{"compound": "Ir7 Zr1", "space_group": "Fm-3m", "system": "neutral H_i defect, simulation box of 32 atoms", "method": "r2SCAN", "largest shift of a host atom [Å]": 0.032}
{"compound": "Al1 Ta1 Y1(100)", "space_group": "P4/nmm", "system": "10.1 Å thick layer", "method": "PBEsol", "work function [eV]": 3.55}
{"compound": "Ga2 S1 Te1", "space_group": "P63mc", "system": "two-dimensional crystal, 4L", "method": "HISS+SOC", "calculated band gap [eV]": 0.16}
{"compound": "body-centered cubic Na", "system": "Bi_Na defect, 1/32 substitution", "method": "LDA", "remark": "doubtful: it includes the strain energy of another functional's geometry", "substitution energy [eV]": -1.31}
{"compound": "Co1 Fe1 Ni4(110)", "space_group": "Pmm2", "system": "4.0 Å thick layer", "method": "r²SCAN+rVV10", "remark": "doubtful: it includes the strain energy of another functional's geometry", "surface energy [J/m2]": 2.47}
{"compound": "Ag1 Ga1 Te2(11-20)", "space_group": "R3m", "system": "11.1 Å thick layer", "method": "HSE06", "calculated band gap [eV]": 0.89, "experimental value": "bulk Ag1 Ga1 Te2 (chalcopyrite, I-42d): band gap 1.32 eV (298 K, direct)"}
{"compound": "Ge2Si2C", "space_group": "Cm", "system": "(010) surface, 3.6 Å film", "method": "HSE06", "calculated smallest direct gap [eV]": 1.391}
{"compound": "Ga2NAs", "space_group": "Cm", "system": "neutral Ga vacancy (next to 2 As and 2 N), 32-atom cell", "method": "r2SCAN", "density of states within about 0.4 eV of the Fermi level [states/eV per atom]": 0.203}
{"compound": "B4 Hg1 O7", "space_group": "Pmn21", "system": "Ga_Hg defect, 1/4 substitution", "method": "r²SCAN+D4", "calculated widest gap near the Fermi level [eV]": 3.747, "calculated gap between filled and empty levels [eV]": 0.681}
{"compound": "Sc8SnBi3", "space_group": "I4mm", "method": "PBEsol", "calculated band gap [eV]": 0.00}
{"compound": "Au4 Ba1 La1(11-20)", "space_group": "P6/mmm", "system": "4.8 Å thick layer", "method": "HISS", "remark": "doubtful: it includes the strain energy of another functional's geometry", "surface energy [J/m2]": 0.81}
{"compound": "CsYZnSe3", "space_group": "Cmcm", "system": "Bi substituting for Se (4-fold site), 1 in 18", "method": "HSE06", "calculated widest gap near the Fermi level [eV]": 2.290, "calculated gap between filled and empty levels [eV]": 0.000, "experimental value": "undoped CsYZnSe3 (orthorhombic, Cmcm): optical gap 2.29 eV ((001) face)"}
{"compound": "As6 Cd1 Sb2 Sn4 Zn3", "space_group": "P1", "method": "PBEsol", "energy of mixing from Cd2Sn2As3Sb and Zn2Sn2As3Sb in the C2 structure [meV/atom]": 5.112}
{"compound": "Ag1 Ba2(10-10)", "space_group": "P-3m1", "system": "4.1 Å thick layer", "method": "PBEsol", "work function [eV]": 2.36}
{"compound": "C4 Nb1 Ta4 Ti3", "space_group": "P3m1", "system": "neutral Ta_i defect, simulation box of 48 atoms", "method": "r2SCAN", "density of states within about 0.4 eV of the Fermi level [states/eV per atom]": 0.514}
{"compound": "Ca1 Ge2 Pd1 Pt1", "space_group": "I-4m2", "method": "TASK", "density of states within about 0.4 eV of the Fermi level [states/eV per atom]": 0.436}
{"compound": "Au3 Hf1 Na1 Te4", "space_group": "P-43m", "system": "neutral Va_Hf defect, simulation box of 36 atoms", "method": "r2SCAN", "remark": "doubtful: the moment doesn't fit the electron count, so bands are partly filled on this k-mesh", "net spin moment of the cell [μB]": 2.444, "largest spin moment on one atom [μB]": 0.233}
{"compound": "Ag2 S2 Se1 Te1", "space_group": "Cc", "system": "Po_Te defect, 1/8 substitution", "method": "PBEsol", "substitution energy [eV]": 0.00}
{"compound": "Hf1 O8 P2 Sr1", "space_group": "C2/m", "system": "As_P defect, 1/6 substitution", "method": "HSE06", "lattice constant a [Å]": 8.438, "lattice constant b [Å]": 5.358, "lattice constant c [Å]": 7.576, "mean distance from the doped site to its 4 nearest neighbours [Å]": 1.678, "change in volume per atom [%]": 1.366}
{"compound": "CoPTe", "space_group": "P21/c", "system": "(010) surface, 14.4 Å film", "method": "LDA", "remark": "doubtful: it includes the strain energy of another functional's geometry", "surface energy [J/m2]": 1.35}
{"compound": "Fe1 Ge11 N12 O6", "space_group": "P1", "method": "HSE06", "lattice constant a [Å]": 7.544, "lattice constant b [Å]": 7.562, "lattice constant c [Å]": 7.774}
{"compound": "Ba2BiNbO6", "space_group": "C2/m", "system": "(010) surface, 6.0 Å film", "method": "MACE-MPA-0 (machine-learned potential)", "surface energy [J/m2]": 0.48}
{"compound": "In1 Mn2 O6 Ta1", "space_group": "R3", "system": "Tl_In defect, 1/4 substitution", "method": "r²SCAN0", "calculated widest gap near the Fermi level [eV]": 3.968, "calculated gap between filled and empty levels [eV]": 3.968, "net spin moment of the cell [μB]": 0.000, "largest spin moment on one atom [μB]": 4.435}
{"compound": "YGeBi", "space_group": "Cmcm", "method": "vdW-DF3-opt2", "density of states within about 0.2 eV of the Fermi level [states/eV per atom]": 0.388}
{"compound": "Ag3 Rb1 Se2", "space_group": "P-3m1", "method": "HSE06", "volume [Å³/atom]": 33.6, "experimental value": "Ag3 Rb1 Se2 (C2/m): volume 24.75 Å³/atom (diffraction)"}
{"compound": "Rh3In2S2 shandite", "method": "MS2", "volume [Å³/atom]": 17.5}
{"compound": "Ta2Rh2In", "system": "(001) film, about 8 Å thick (on the ordered crystal's own axes), with Mo for the outermost Ta", "method": "HSE06", "work function [eV]": 4.25}
{"compound": "V3Cr3W2", "space_group": "C2", "method": "r2SCAN", "mean distance from V to its 8 nearest neighbours [Å]": 2.585, "mean distance from Cr to its 8 nearest neighbours [Å]": 2.562}
{"compound": "Co1 In1 Ir1 Sc1", "space_group": "F-43m", "method": "r2SCAN", "density of states within about 0.4 eV of the Fermi level [states/eV per atom]": 0.390}
{"compound": "Ge3 S1 Sn3 Te5", "space_group": "P1", "system": "neutral S_Sn defect (next to 2 S and 4 Te), relative to the pure elements, supercell of 24 atoms", "method": "LDA", "formation energy [eV]": 1.14}
{"compound": "Mg2CdZnO4", "space_group": "Cm", "system": "(010) surface, 8.3 Å film", "method": "optPBE-vdW", "electron affinity [eV]": 4.15}
{"compound": "S3 Se2 Te1 Zr3", "space_group": "Cm", "system": "two-dimensional crystal, 2L", "method": "HSE06+D3", "remark": "doubtful", "ionization energy [eV]": 5.54}